DFT results

crystal; space group; system; theory; remark; computed energy gap [eV]; measured
BaPbSn2O6; P4/mmm, #123; uniaxially strained by +1% along [001]; r²SCAN; -; 1.82; -
AgCdVO4; Pnma, #62; -; HSE; -; 3.45; -
ordered Ga0.2Al0.8Sb; Imm2, #44; uniaxially strained by +2% along [010]; PBEsol+D3(BJ); -; 0.89; Ga0.2Al0.8Sb (alloy, F-43m): band gap = 1.49 eV (300 K, cast ingot, p-type 8.6e17 to 2.8e18 cm-3, optical)
TiS2; Pca21; on the lattice of HfS2; HSE; -; 1.20; TiS2 (P-3m1): band gap = 0.3 eV (give or take 0.1, an indirect gap, at an unstated temperature, by angle-resolved photoemission, on a nearly stoichiometric sample)
SiGe11; P3m1, #156; -; HSE03; doubtful: the step to a band edge, which was taken from another method's bands, may not hold here; 0.22; -
Cr3ZnN; Pm-3m, #221; -; HSE03; -; 0.00; -
ordered Ga0.5Al0.5P0.875As0.125; P3m1, #156; uniaxially strained by +0.5% along [0001]; PBE0@PBE; -; 2.51; -
lanarkite-type Pb2MoO5; -; uniaxially strained by +3% along [100]; HSE06@PBE; -; 3.89; unstrained Pb2MoO5 (C2/m): band gap = 4.25 eV (single crystal, optical absorption edge)